Computed values

[rev-vdW-DF2] BN (Fmm2), -3% uniaxial strain along [010], other dimensions held: average electron effective mass = 0.46 mₑ
[DFT (r2SCAN)] cubic CdF3K: V/N = 17 Å³/atom; vs expt.: CdF3K (Pnma): volume = 16.13 Å³/atom (diffraction)